DFT results

[SevenNet-l3i5 (machine-learned potential)] antifluorite lithium selenide, +1.5% biaxial strain in the (110) plane, other dimensions held: E(ε) − E(0) = 2.086 meV/atom, average in-plane stress (tensile positive) = 1.164 GPa
[LDA] orthorhombic niobium phosphide (NbP) [No. 62]: ΔHf = -1.0 eV atom⁻¹
[PET-OMat-S (machine-learned potential)] Be12Ni [I4/mmm]: bulk modulus B = 119 GPa
[mBJ] wurtzite InAs [P63mc], +1% uniaxial strain along [1-100]: calculated energy gap = 0.3 eV; vs observed: InAs (wurtzite, P63mc): band gap = 0.48 eV (nanostructure, 10 K, polarized photocurrent spectroscopy)
[PBE] TiWCo6 [P4/mmm], +2.25% biaxial strain in the (001) plane: average DOS within approximately ±0.2 eV of the Fermi level = 1.051 states/eV per atom, average in-plane stress (tensile positive) = 7.808 GPa
[PBE] rhombohedral ordered ZnSn0.5Ge0.5O3 [No. 146]: ΔHf = -1.5 eV atom⁻¹
[r2SCAN] tetragonal strontium hafnate (SrHfO3) [No. 127], -1.5% uniaxial strain along [110]: E(ε) − E(0) = 2.982 meV/atom, applied uniaxial stress (σ > 0 for tension) = -4.515 GPa
[r2SCAN] monoclinic Fe3Pt3PdNi5 [No. 6], +1.5% uniaxial strain along [100], other dimensions held: average DOS within approximately ±0.4 eV of the Fermi level = 0.651 states/eV per atom, spin polarization P close to the Fermi level = -54.24 %, highest spin magnetic moment among all atomic sites = 3.392 μ_B
[PBEsol] monoclinic Hf2Ta3O10 [No. 12], on the lattice of Hf2Zr3O10: mean nearest-neighbour (NN) spacing = 2.122 angstrom, mean Ta-site bond distance (CN = 8) = 2.181 angstrom
[PBEsol] monoclinic ordered Ta0.5Nb1.5AsN [No. 8]: ΔHf = -0.8 eV atom⁻¹
[PBEsol] rhombohedral MnTi2SnO6 [No. 146], +1% biaxial strain in the (0001) plane: volume = 12 Å³ per atom
[mBJ] hexagonal B2NP [No. 187] (remark: doubtful): directionally averaged hole effective mass (harmonic mean) = 0.160 m_e